DFT-PBE predicts that a silicon-on-gallium substitution in GaAl$_{3}$Sb$_{2}$As$_{2}$ (Fmm2) (on 1 of 4 sublattice sites) (remark: doubtful) has a substitution energy of 1.23 eV.
BLYP gives the (111) surface of L12 ZrIr3 (Pm-3m) (13.8 Å film) (remark: doubtful: it includes the strain energy of another functional's geometry) a surface formation energy of 1.95 J m-2.
DFT-PBE gives a Ge atom occupying a Bi lattice site (site 3 of 3) in AlBi3O6 (No. 146) (1 in every 9 substituted) a total magnetization of the cell of 1 μ_B and a highest spin magnetic moment among all atomic sites of 0.277 μ_B.
DFT (r2SCAN) gives F substituting for O (5-fold site) in CaIrO3 (Cmcm) (1 in 18) an a of 3.189 Å, a unit-cell parameter b of 9.765 Å, a c-axis lattice parameter of 7.305 Å, an avg. dopant–NN distance (2 neighbors) of 2.182 Å and a relative variation of the volume per atom of 0.558 %.
BLYP gives a gallium-on-tin substitution in ordered Sn$_{0.5}$Ge$_{0.5}$ (R$\bar{3}$m) (on 1 of 14 sublattice sites) (remark: doubtful: it includes the strain energy of another functional's geometry) a substitution energy of -0.21 eV.
r2SCAN+D4 predicts that a neutral bismuth-on-antimony antisite in a sheet of Bi$_{4}$Sb$_{2}$Te$_{9}$ (supercell of 30 atoms) has a conduction band minimum below the vacuum level of 4.33 eV.
PBE+D3(BJ) predicts that a 2D form of NiPtSe$_{2}$ (R3m) (number of layers: 1) has a cleavage energy of 0.90 J m-2.
r2SCAN+rVV10 predicts that a sheet of HfSSe (P3m1) (3 layers) has a cleavage energy of 0.31 J m-2.
When WMoS2Se2 (alloy, P63/mmc) is measured, the optical gap is 1.74 eV (nanostructure, UV-Vis absorbance). HSE06@PBE gives WMoS2Se2 (P3m1) a calculated widest band gap in the vicinity of the Fermi level of 1.217 eV and a calculated gap between the highest occupied and lowest unoccupied levels of 1.217 eV.
DFT (LDA) predicts that the (100) surface of LiBGeO4 (I-4) (6.8 Å film) has a conduction band minimum below the vacuum level of 4.19 eV.
DFT-PBE predicts that the (11$\bar{2}$0) surface of ordered In$_{0.5}$Ga$_{0.5}$N (R3m) (5.1 Å thick film) has a conduction band minimum below the vacuum level of 4.56 eV.
DFT (r2SCAN) predicts that the (100) surface of gamma-P3N5 (Imm2) (5.2 Å film) has a surface formation energy of 2.87 J m-2.
DFT (r2SCAN) gives the (0001) surface of Mn3Sn (P63/mmc) (6.5 Å film) (remark: doubtful: it includes the strain energy of another functional's geometry) a surface formation energy of 0.62 J m-2.
Experimentally, CaF2 (Fm-3m) has a band gap of 12.1 eV (bulk). DFT (r2SCAN) gives CaF$_{2}$ (Fm$\bar{3}$m) a calculated energy gap of 8.03 eV.
DFT-PBE predicts that the (010) surface of WNb (Cmme) (9.1 Å thick film) has a mean nearest-neighbour distance of 2.745 Å, a slab thickness between the outermost nuclei of 6.889 Å and a minimum interatomic distance of 2.703 Å.
DFT (r2SCAN) gives the (110) surface of CsCl-type AlNi (8.1 Å thick film) a D(E) averaged from about 0.2 eV below to about 0.2 eV above E$_{F}$ of 0.474 states/eV per atom.